DFT results

SrLi4CTe (R3m) by PET-OMat-S (machine-learned potential) => volume 18.1 Å³/atom
AgCuS (Pnma, No. 62), +1.5% strain applied along the [010] axis by PET-OMAD-S+D3(BJ) (machine-learned potential) (remark: doubtful: it relaxed to a cell whose proportions differ from the given one's by over 8%) => volume 15.7 Å³/atom [lab value: unstrained AgCuS (Pmc21): volume = 17.58 Å³/atom (13 K, diffraction)]